First-principles data

MgO [Fm-3m] (-1.5% biaxial strain in the (001) plane) was studied in PBE+D3(BJ), where its average volume per atom equals 9.1 Å³ per atom. When unstrained MgO (Fm-3m) is measured, the volume is 9.35 Å³/atom (300 K, diffraction).
Within DFT-r2SCAN, elpasolite Cs2NaYCl6 is found to have an a-axis lattice constant of 10.73 Å, a density ρ of 3.171 g/cm³ and an average nearest-neighbor distance of 2.872 Å. Measurements on Cs2NaYCl6 (Fm-3m) find a = 10.732 Å (elpasolite (cubic K2NaAlF6 type), powder X-ray diffraction).
indium gold silver antimonide (InAuAgSb) [P3m1] was studied in DFT-PBEsol, where its density ρ equals 10.01 g/cm³, its average nearest-neighbor distance equals 2.793 Å, its a-axis lattice constant equals 4.323 Å, its unit-cell edge length c equals 5.547 Å and its average of the 8 shortest interatomic distances from the Ag site equals 2.858 Å.
gallium aluminum arsenide (GaAl2As3) [P3m1] was studied in DFT-PBEsol, where its average volume per atom equals 22.9 Å³ per atom.
ordered In0.5Sc0.5N [P-4m2] was studied in MS2, where its harmonic mean of the directional hole effective masses equals 1.125 m₀.
rock-salt SnAs (at p = 3 GPa) was studied in optB88-vdW (remark: without LO-TO splitting), where its highest Γ-point phonon frequency equals 74 cm-1.
Sr4S3O [Pm-3m] was studied in DFT-PBEsol, where its formation energy from the elements equals -2.20 eV atom⁻¹.
ordered HgSe0.5Te0.5 [P-4m2] was studied in DFT-PBEsol, where its lowest ω_opt(Γ) (< 0 if imaginary) equals 17.63 cm-1.
the Ti-W-Al compound TiWAl2 [P4/mmm] was studied in PET-MAD-S 1.6 (machine-learned potential), where its average volume per atom equals 15.6 Å³ per atom.
zinc-blende ZnSe [F-43m] was studied in DFT-PBEsol, where its average volume per atom equals 22.4 Å³ per atom. In the lab, it shows a volume of 22.76 Å³/atom (diffraction).
Within DFT-PBEsol, ordered Si0.75Ge0.25O2 [Immm] is found to have an electron band mass of 0.42 m₀.
Within DFT-PBE, the Co-Ti compound CoTi2 [Fm-3m] (remark: without LO-TO splitting) is found to have a highest Γ-point phonon frequency of 265 cm-1.